Simulation summary

Q: What does PBEsol give for Cd3Cu3TeS3Se2 [Cm]?
A: The average volume per atom is 23 Å3/atom.

Task: estimate the WC result for SiGe [P-6m2].
Answer: average volume per atom 22 Å3/atom

When C14H16Cu2N8S4 (P-1) at ambient pressure is measured, the volume is 11.05 Å³/atom (100 K, diffraction).
Task: estimate the rVV10 result for C<sub>14</sub>H<sub>16</sub>Cu<sub>2</sub>N<sub>8</sub>S<sub>4</sub> [P-1] (at 2 GPa).
Answer: average volume per atom 10 Å3/atom

Task: estimate the LDA result for VNbO4 [Cmm2] (spins parallel).
Answer: average volume per atom 11 Å3/atom